DFT results

hexagonal Co$_2$Cu$_2$InGa (P-6m2) by MACE-MPA-0 (machine-learned potential) -> Hill shear modulus 46.49 GPa, Hill-averaged Young's modulus 124.9 GPa, stiffness matrix element C11 216.1 GPa, stiffness matrix element C12 134.8 GPa, stiffness matrix element C13 62.18 GPa, stiffness matrix element C33 247.8 GPa
monoclinic Pt$_3$Ag$_5$ (Pm) by SevenNet-0 (machine-learned potential) -> Hill shear modulus 26.19 GPa, Hill-averaged Young's modulus 73.67 GPa
orthorhombic Cs$_2$MnFeS$_4$ (Imm2) by PET-OMat-S (machine-learned potential) (remark: not the ground state) -> Hill shear modulus 6.49 GPa, Hill-averaged Young's modulus 17.05 GPa
WC-type molybdenum mononitride (P-6m2) by PET-MAD-S 1.6 (machine-learned potential) -> Hill shear modulus 113.7 GPa, Hill-averaged Young's modulus 297.8 GPa, stiffness matrix element C11 416.8 GPa, stiffness matrix element C12 173.6 GPa, stiffness matrix element C13 166.1 GPa, stiffness matrix element C33 511.9 GPa [experiment: MoN (P63mc): shear modulus = 190 GPa (ultrasonic sound velocities)]
hexagonal TiMo$_2$C$_3$ (P-6m2) by SevenNet-l3i5 (machine-learned potential) -> Hill shear modulus 124.2 GPa, Hill-averaged Young's modulus 331.2 GPa, stiffness matrix element C11 502.0 GPa, stiffness matrix element C12 258.3 GPa, stiffness matrix element C13 194.0 GPa, stiffness matrix element C33 697.7 GPa
TaZr2C2Si (P3m1) by PET-OMat-S (machine-learned potential) -> Hill shear modulus 112.5 GPa, Hill-averaged Young's modulus 280.5 GPa, stiffness matrix element C11 321.2 GPa, stiffness matrix element C12 104.7 GPa, stiffness matrix element C13 127.1 GPa, stiffness matrix element C33 305.1 GPa
Mn2Fe3 (C2/m) by MACE-MPA-0 (machine-learned potential) -> Hill shear modulus 78.34 GPa, Hill-averaged Young's modulus 187.4 GPa, ν$_H$ 0.196, isotropic aggregate V$_P$ 4.981 km/s, transverse acoustic velocity v$_T$ in polycrystalline form 3.063 km/s, θ$_D$ from elastic constants 452.0 K
orthorhombic InGaAlAs$_3$ (Imm2) by PET-OMAD-S (machine-learned potential) -> Hill shear modulus 30.30 GPa, Hill-averaged Young's modulus 78.02 GPa, ν$_H$ 0.287, calculated Vickers hardness (empirical relation) 4.576 GPa, isotropic aggregate V$_P$ 4.542 km/s, transverse acoustic velocity v$_T$ in polycrystalline form 2.481 km/s
YSc2Al2N5 (R-3m) by PET-MAD-S 1.6 (machine-learned potential) -> Hill shear modulus 139.7 GPa, Hill-averaged Young's modulus 340.9 GPa, stiffness matrix element C11 403.5 GPa, stiffness matrix element C12 123.5 GPa, stiffness matrix element C13 78.27 GPa, stiffness matrix element C33 460.1 GPa
InGaAs2 (P3m1) by SevenNet-l3i5+D3(BJ) (machine-learned potential) -> Hill shear modulus 24.42 GPa, Hill-averaged Young's modulus 63.71 GPa, stiffness matrix element C11 87.78 GPa, stiffness matrix element C12 37.91 GPa, stiffness matrix element C13 35.30 GPa, stiffness matrix element C33 96.34 GPa
trigonal PtSeS (P-3m1) by vdW-DF-C09 -> Hill shear modulus 39.48 GPa, Hill-averaged Young's modulus 97.30 GPa, stiffness matrix element C11 199.2 GPa, stiffness matrix element C12 66.57 GPa, stiffness matrix element C13 41.41 GPa, stiffness matrix element C33 39.33 GPa
tetragonal VNbC$_2$ (P4/mmm), on the lattice of ZrNbC2 by PET-OMAD-S (machine-learned potential) -> Hill shear modulus 105.6 GPa, Hill-averaged Young's modulus 256.6 GPa, stiffness matrix element C11 305.0 GPa, stiffness matrix element C12 52.49 GPa, stiffness matrix element C13 90.57 GPa, stiffness matrix element C33 274.1 GPa
In3AlSb2P2 (Amm2) by GGA-PBE (remark: doubtful) -> Hill shear modulus 25.15 GPa, Hill-averaged Young's modulus 64.46 GPa, ν$_H$ 0.282, calculated Vickers hardness (empirical relation) 3.797 GPa, isotropic aggregate V$_P$ 4.173 km/s, transverse acoustic velocity v$_T$ in polycrystalline form 2.301 km/s
L12 MnZn$_3$, on the lattice of VZn3 by GGA-PBE (remark: doubtful) -> Hill shear modulus 45.71 GPa, Hill-averaged Young's modulus 116.8 GPa, stiffness matrix element C11 121.5 GPa, stiffness matrix element C12 70.55 GPa, stiffness matrix element C44 67.56 GPa, ν$_H$ 0.278
PtAgCu4 (Cm) by PET-OMat-S (machine-learned potential) -> Hill shear modulus 36.90 GPa, Hill-averaged Young's modulus 102.1 GPa, ν$_H$ 0.384, isotropic aggregate V$_P$ 4.139 km/s, transverse acoustic velocity v$_T$ in polycrystalline form 1.799 km/s, θ$_D$ from elastic constants 253.9 K
tetragonal Nd$_2$Ti$_2$O$_5$Se (P4/mmm) by SevenNet-l3i5 (machine-learned potential) -> Hill shear modulus 40.66 GPa, Hill-averaged Young's modulus 110.5 GPa, stiffness matrix element C11 274.7 GPa, stiffness matrix element C12 132.6 GPa, stiffness matrix element C13 60.71 GPa, stiffness matrix element C33 174.7 GPa
monoclinic ordered Sc$_{0.875}$Al$_{0.125}$N (C2/m) by GGA-PBEsol -> Hill shear modulus 162.3 GPa, Hill-averaged Young's modulus 389.3 GPa
orthorhombic CsTeSeO$_6$ (Imma) by SevenNet-l3i5 (machine-learned potential) -> Hill shear modulus 69.39 GPa, Hill-averaged Young's modulus 169.5 GPa
CuY (Pm-3m) by PET-OMAD-S (machine-learned potential) -> Hill shear modulus 33.67 GPa, Hill-averaged Young's modulus 87.45 GPa, stiffness matrix element C11 111.9 GPa, stiffness matrix element C12 52.62 GPa, stiffness matrix element C44 36.68 GPa, ν$_H$ 0.299 [experiment: C11 = 116 GPa, C12 = 48.4 GPa (300 K, experiment quoted from Morris et al. 2004), C44 = 32.3 GPa (300 K, experiment quoted from Morris et al. 2004), Poisson's ratio = 0.3 (from measured elastic constants)]
orthorhombic Ge$_7$C$_3$ (Imm2) by SevenNet-l3i5 (machine-learned potential) (remark: doubtful: it relaxed to a cell whose proportions differ from the given one's by over 8%) -> Hill shear modulus 37.01 GPa, Hill-averaged Young's modulus 96.93 GPa, ν$_H$ 0.310, calculated Vickers hardness (empirical relation) 5.588 GPa, isotropic aggregate V$_P$ 4.904 km/s, transverse acoustic velocity v$_T$ in polycrystalline form 2.575 km/s
rock-salt barium sulphide by r²SCAN -> Hill shear modulus 26.31 GPa, Hill-averaged Young's modulus 65.90 GPa, stiffness matrix element C11 99.41 GPa, stiffness matrix element C12 16.85 GPa, stiffness matrix element C44 19.30 GPa
orthorhombic W$_5$Mo$_2$ (Fmmm) by SevenNet-0 (machine-learned potential) -> Hill shear modulus 26.19 GPa, Hill-averaged Young's modulus 76.28 GPa
SnPtS3Se (Ima2) by SevenNet-0 (machine-learned potential) -> Hill shear modulus 13.44 GPa, Hill-averaged Young's modulus 34.40 GPa, ν$_H$ 0.280, isotropic aggregate V$_P$ 2.791 km/s, transverse acoustic velocity v$_T$ in polycrystalline form 1.543 km/s, θ$_D$ from elastic constants 177.5 K
tetragonal ordered Na$_{0.4}$Li$_{0.6}$F (I4/mmm) by PET-MAD-S 1.6 (machine-learned potential) -> Hill shear modulus 32.27 GPa, Hill-averaged Young's modulus 82.23 GPa, stiffness matrix element C11 109.3 GPa, stiffness matrix element C12 38.55 GPa, stiffness matrix element C13 30.22 GPa, stiffness matrix element C33 129.9 GPa
tetragonal InGa$_2$AsSb$_2$ (I-4m2) by PET-MAD-S 1.6 (machine-learned potential) -> Hill shear modulus 27.71 GPa, Hill-averaged Young's modulus 70.14 GPa, stiffness matrix element C11 91.54 GPa, stiffness matrix element C12 20.45 GPa, stiffness matrix element C13 37.23 GPa, stiffness matrix element C33 76.26 GPa
rock-salt tin(II) selenide (Fm-3m) by GGA-PBE -> Hill shear modulus 28.66 GPa, Hill-averaged Young's modulus 71.79 GPa, stiffness matrix element C11 122.4 GPa, stiffness matrix element C12 11.29 GPa, stiffness matrix element C44 17.78 GPa, ν$_H$ 0.253 [experiment: SnSe (Pnma): shear modulus = 9.7 GPa (ultrasonic pulse echo); SnSe (α, Pnma): Young's modulus = 39 GPa, Poisson's ratio = 0.22]
monoclinic Sc$_5$GaN$_6$ (C2/m) by SevenNet-0+D3(BJ) (machine-learned potential) -> Hill shear modulus 116.8 GPa, Hill-averaged Young's modulus 297.8 GPa
rock-salt indium(III) phosphide (Fm-3m) by GFN1-xTB (tight binding) -> Hill shear modulus 53.08 GPa, Hill-averaged Young's modulus 135.5 GPa, stiffness matrix element C11 270.1 GPa, stiffness matrix element C12 16.27 GPa, stiffness matrix element C44 26.89 GPa [experiment: InP (F-43m): shear modulus = 34.3 GPa (isotropic average of measured elastic constants), Young's modulus = 86 GPa]
tetragonal MnFe$_2$Ni$_9$ (P4/mmm) by PET-OMat-S (machine-learned potential) -> Hill shear modulus 93.90 GPa, Hill-averaged Young's modulus 237.4 GPa, stiffness matrix element C11 241.7 GPa, stiffness matrix element C12 129.6 GPa, stiffness matrix element C13 131.4 GPa, stiffness matrix element C33 241.8 GPa
rhombohedral HgZnSeTe (R3m) by GGA-PBE (remark: doubtful) -> Hill shear modulus 17.29 GPa, Hill-averaged Young's modulus 45.70 GPa, stiffness matrix element C11 68.78 GPa, stiffness matrix element C12 31.44 GPa, stiffness matrix element C13 26.65 GPa, stiffness matrix element C33 78.04 GPa
anatase HfO2 (I41/amd) by PET-OMAD-S (machine-learned potential) -> Hill shear modulus 28.38 GPa, Hill-averaged Young's modulus 81.10 GPa, stiffness matrix element C11 360.2 GPa, stiffness matrix element C12 105.6 GPa, stiffness matrix element C13 143.4 GPa, stiffness matrix element C33 227.4 GPa [experiment: HfO2 (P21/c): shear modulus = 109.2 GPa (powder, sonic resonance at room temperature); HfO2 (monoclinic, P21/c): Young's modulus = 240 GPa (298 K)]
tetragonal ordered HgS$_{0.5}$Se$_{0.5}$ (P-4m2), on the lattice of Cd2SSe by AM05 -> Hill shear modulus 14.42 GPa, Hill-averaged Young's modulus 40.04 GPa, stiffness matrix element C11 86.32 GPa, stiffness matrix element C12 38.58 GPa, stiffness matrix element C13 54.46 GPa, stiffness matrix element C33 70.32 GPa